tetragonal Mg1 S1 Se4 Zn4 in I-4m2, [001] axis strained uniaxially by +1% / r²SCAN / average volume per atom: 22.8 A^3/atom
tetragonal BaO2 in I4/mmm, (110) biaxial strain, ε = -4.5% / HSE / average volume per atom: 15.6 A^3/atom; vs lab value: unstrained BaO2 (I4/mmm): volume 16.33 Å³/atom (diffraction)
beta-W, (001) biaxial strain, ε = -1.5% / r²SCAN / average volume per atom: 15.8 A^3/atom; vs lab value: unstrained W (Pm-3n): volume 16.42 Å³/atom (diffraction)
trigonal C4 Hf1 Nb1 Si2 in P3m1 / r²SCAN / average volume per atom: 12.7 A^3/atom
trigonal Hf1 In3 Ti2 in P-3m1 / GGA-PBEsol / average volume per atom: 19.7 A^3/atom
trigonal Ga1 H1 P1 Rb1 in P3m1 / PET-MAD-S 1.6 (machine-learned potential) / average volume per atom: 21.1 A^3/atom
MgAgAs-type TiPtGe, (001) biaxial strain, ε = +1.6% / HSE / average volume per atom: 17.6 A^3/atom
trigonal In1 La1 Si2 in P-3m1, (11-20) biaxial strain, ε = -1.5% / r²SCAN / average volume per atom: 23.4 A^3/atom